First-principles data

| Crystal | Symmetry | System | observed | Theory | Remark | Calculated smallest direct gap [eV] |
|---|---|---|---|---|---|---|
| rhombohedral tungsten disulfide | - | - | smallest direct gap 2.06 eV (3R, 77 K, A exciton transition energy, exciton binding not added) | GLLB-SC | - | 2.271 |
| stishovite (silica) | P4_2/mnm, no. 136 | (001)-oriented surface, slab thickness = 8.1 Å | bulk SiO2 (P42/mnm): optical gap 8.75 eV (single crystal, 290 K, optical absorption threshold) | PBE+D3(BJ) | - | 2.405 |
| Sn4GeSeTe4 | R3m | (11-20) surface, 6.5 Å film | - | AM05 | - | 0.532 |
| BiTeCl | P63mc | - | band gap 0.77 eV (an absorption edge that doping may raise slightly, at 5 K, by infrared transmission, on thin flakes) | PBE+D3(BJ) | - | 1.211 |
| (11-20) AlBN2 surface | P3m1, no. 156 | slab thickness = 4.3 Å | - | HSE06 hybrid DFT | - | 3.205 |
| WZ gallium arsenide | - | - | GaAs (zincblende, F-43m): band gap 1.43 eV | AM05 | - | 0.379 |
| Mg3P2 | P-3m1 | (11-20) surface, 6.2 Å film | bulk Mg3P2 (Ia-3): band gap 1.6 eV (approximate value) | HSE06@PBE | - | 1.334 |
| InAlN2 | R3m | (11-20) surface, 9.9 Å film | Al0.5In0.5N (alloy, wurtzite, P63mc): optical gap 2.56 eV (film, sputtered on sapphire, degenerate n-type 10^20-10^21 cm-3, Burstein-Moss shifted) | DFT-LDA | - | 1.145 |
| 3R-LaCuO2 | - | - | - | r2SCAN meta-GGA | - | 2.790 |
| chalcopyrite CuBS2 | - | - | band gap 3.61 eV (powder, UV-Vis diffuse reflectance) | HSE06 hybrid DFT | - | 2.772 |
| (11-20) Pb2SeTe surface | R-3m, no. 166 | slab thickness = 9.0 Å | bulk PbSe0.5Te0.5 (alloy, Fm-3m): band gap 0.3 eV (300 K, optical gap) | HSE06@PBE | - | 1.518 |
| Ga5AlN6 | P31m | (10-10) surface, 14.3 Å film | - | HSE06@PBE | - | 3.347 |
| (100) lithium gallate surface | Pna2_1, no. 33 | slab thickness = 10.8 Å | bulk LiGaO2 (Pna21): band gap 5.6 eV (powder, optical band gap) | DFT (PBEsol) | - | 1.998 |
| (11-20) SrGaSiH surface | P3m1, no. 156 | slab thickness = 6.3 Å | - | HSE06@PBE | - | 0.981 |
| (001) high-temperature barium germanate surface | - | slab thickness = 19.3 Å | - | PBE0@PBE | doubtful: the k-mesh, or the interpolation on it, may be too coarse | 5.955 |
| tin monosulfide | Pnma, no. 62 | - | smallest direct gap 1.28 eV (orthorhombic puckered-layer (Pmcn), 300 K, polarized reflection/transmission) | GLLB-SC | - | 1.355 |
| Cd2ZnSe3 | I-4m2 | (100) surface, 8.5 Å film | bulk Cd2ZnSe3 (alloy, P63mc): band gap 1.99 eV (295 K, photoluminescence) | HSE06@PBE | - | 2.195 |
| wurtzite ZnTe | P63mc | (10-10) surface, 7.4 Å film | ZnTe (P63mc): band gap 2.3 eV (nanostructure, micro-photoluminescence of single nanowires at room temperature) | HSE06@PBE | - | 2.629 |
| (11-20) CuGaSTe surface | R3m, no. 160 | slab thickness = 4.0 Å | - | HSE06 hybrid DFT | - | 2.659 |
| (110) chalcopyrite copper gallium diselenide surface | - | slab thickness = 4.0 Å | bulk CuGaSe2 (I-42d): band gap 1.6 eV | PW91 | - | 2.060 |
| vacancy-ordered double perovskite Rb2TiCl6 | Fm-3m | (111) surface, 11.8 Å film | - | WC | - | 2.209 |
| (100) SnGeO4 surface | Cmmm, no. 65 | slab thickness = 12.9 Å | - | HSE06@PBE | - | 2.384 |
| Hf2SnS6 | C2/m, no. 12 | nanosheet, 1 ML | - | r2SCAN meta-GGA | - | 2.007 |
| (11-20) wurtzite SiGe surface | - | d_slab = 5.8 Å, hydrogen termination | - | r2SCAN meta-GGA | - | 2.853 |